DFT results

## Na2ZnSnSeS3 in Cm
PBEsol results
remark: doubtful
harmonic average of the effective mass of holes over crystal directions: 1.284 mₑ

## TiCu3In2 in P4/mmm
HSE06 results
DOS within ~0.2 eV of E_F: 0.251 states/eV per atom
spin polarization P close to the Fermi level: 6.76 %
maximum local spin moment: 0.720 μB

## ScAl4As5 in I-4
GFN1-xTB (tight binding) results
mean atomic volume: 20.8 Å³ per atom

## CsNa2P in Pmmn
PBEsol results
v_t (polycrystal): 1.723 km/s
elastic Debye temperature θ_D: 181.9 K

## V5Pd in Cmmm, -2.25% uniaxial strain along [001]
r²SCAN+rVV10 results
mean atomic volume: 13.2 Å³ per atom

## Al4N3P in Cm
HSE06 results
calculated E_gap: 1.26 eV

## Nb3Rh in Fm-3m
HISS results
DOS within ~0.2 eV of E_F: 0.418 states/eV per atom
⟨v_F⟩: 3.696 10⁵ m/s

## Ta4WV in P4/mmm
PBEsol results
elastic constant C33: 318.6 GPa
elastic constant C44: 61.17 GPa
isotropic Poisson ratio (VRH): 0.365
longitudinal acoustic velocity (polycrystalline average): 4.370 km/s
v_t (polycrystal): 2.013 km/s
elastic Debye temperature θ_D: 264.9 K

## Rb2BiSbO4 in C2, +3% uniaxial strain along [100], other dimensions held
PBEsol results
minimum optical phonon frequency ω_min at the Γ point (imaginary modes negative): 52.67 cm-1
average high-frequency dielectric constant: 3.850
direction-averaged n(0): 1.962

## stannite Cu2HgSnSe4, [110] axis strained uniaxially by +1%
SevenNet-l3i5+D3(BJ) (machine-learned potential) results
remark: without LO-TO splitting
highest-frequency Γ mode without LO–TO splitting: 223 cm-1

## SnSi5P6 in Cm
r2SCAN results
remark: doubtful: it includes the strain energy of another functional's geometry
ΔE_f: -0.11 eV/atom

## CuAu-ordered GaAlN2 in P-4m2, at 5 GPa
PBEsol on HSE06 bands+SOC results
mean mobility of electrons over crystal directions at 300 K: 966.5 cm²/Vs
in-plane (basal) electron mobility at 300 K: 1064 cm²/Vs
c-axis electron mobility μ_n (300 K): 771.3 cm²/Vs
hole mobility μ_h at 300 K (averaged over directions): 71.35 cm²/Vs
basal-plane μ_p at 300 K: 75.55 cm²/Vs
out-of-plane (c-axis) hole mobility at 300 K: 62.95 cm²/Vs
experiment: Al0.5Ga0.5N (alloy, P63mc): electron mobility = 33.6 cm²/(V s) (film, doped, 1.4e+18 carriers per cm³, 295 K, Hall mobility, van der Pauw Hall effect), electron mobility = 74 cm²/(V s) (film, 4.4e+18 carriers per cm³, n-type, Si-In co-doped); Al0.5Ga0.5N (alloy, wurtzite, P63mc): hole mobility = 2.7 cm²/(V s) (film, 2.2e+17 carriers per cm³, p-type, Mg-doped, on AlN/sapphire template)